{"compound": "zinc-blende GaSb", "space_group": "F-43m", "system": "+2% biaxial strain in the (001) plane, other dimensions held", "observed": "GaSb (F-43m): highest zone-centre phonon = 226 cm⁻¹ (by Raman scattering, on a bulk sample)", "method": "optB86b-vdW", "remark": "without LO-TO splitting", "highest zone-center phonon frequency [cm-1]": 206}
{"compound": "In3GaSe4", "space_group": "R3m", "method": "PET-OMAD-S+D3(BJ) (machine-learned potential)", "remark": "without LO-TO splitting", "highest zone-center phonon frequency [cm-1]": 260}
{"compound": "NbS2F2", "space_group": "P-1", "system": "P = 4 GPa", "method": "r2SCAN+D3(BJ)", "remark": "without LO-TO splitting", "highest zone-center phonon frequency [cm-1]": 603}
{"compound": "CaLaCu2As2", "space_group": "P-3m1", "method": "GGA-PBEsol", "remark": "without LO-TO splitting", "highest zone-center phonon frequency [cm-1]": 239}
{"compound": "hexagonal TiB2", "system": "(10-10)-plane biaxial strain: +2.4%, cell clamped out of plane", "method": "HSE", "remark": "without LO-TO splitting", "highest zone-center phonon frequency [cm-1]": 903}
{"compound": "Sr2Fe2OS2Cl2", "space_group": "I4/mmm", "system": "ε_[001] = +1%, uniaxial", "method": "MACE-MPA-0 (machine-learned potential)", "remark": "without LO-TO splitting", "highest zone-center phonon frequency [cm-1]": 287}
{"compound": "Sc2PBi", "space_group": "P6_3/mmc", "system": "P = 2 GPa", "method": "HSE", "remark": "without LO-TO splitting", "highest zone-center phonon frequency [cm-1]": 302}
{"compound": "LiVTe2", "space_group": "P63/mmc", "method": "HSE", "remark": "without LO-TO splitting", "highest zone-center phonon frequency [cm-1]": 346}